Simulation summary

Q: What does r2SCAN give for CuMgAs (Pnma, #62)?
A: The calculated least direct gap is 0.25 eV.

Q: What does HSE06 give for α-Li3BN2?
A: The calculated least direct gap is 5.25 eV.

Task: estimate the HSE06 result for GaY3O6 (Ia-3, #206).
Answer: calculated least direct gap 3.51 eV
Experiment gives GaY3O6 (Cmc21) a band gap of 5.49 eV (powder, UV-visible absorption).

Q: What does HSE06 give for Ga2BaSe4 (Cccm, #66)?
A: The calculated least direct gap is 2.95 eV and the calculated band gap with spin-orbit coupling is 2.70 eV.

Task: estimate the HSE06+D3 result for SeO2 (P42/mbc).
Answer: calculated least direct gap 5.46 eV, calculated band gap with spin-orbit coupling 5.18 eV, density 4.27 g/cm³ and energy above competing phases -202 meV/atom
Measurements on it find a density of 4.161 g/cm³ (downeyite, X-ray).

Q: What does HSE06 give for AlNaTe2 (I4/mcm, #140)?
A: The calculated least direct gap is 2.06 eV and the calculated band gap with spin-orbit coupling is 1.97 eV.

Task: estimate the HSE06 result for SnLiRbF6 (P-31c, #163).
Answer: calculated least direct gap 8.08 eV and calculated band gap with spin-orbit coupling 8.03 eV

Q: What does HSE06 give for Ga6Sr5O14 (P21/c, #14)?
A: The calculated least direct gap is 4.76 eV, the calculated band gap with spin-orbit coupling is 4.76 eV, the density is 4.90 g/cm³ and the energy above competing phases is 10 meV/atom.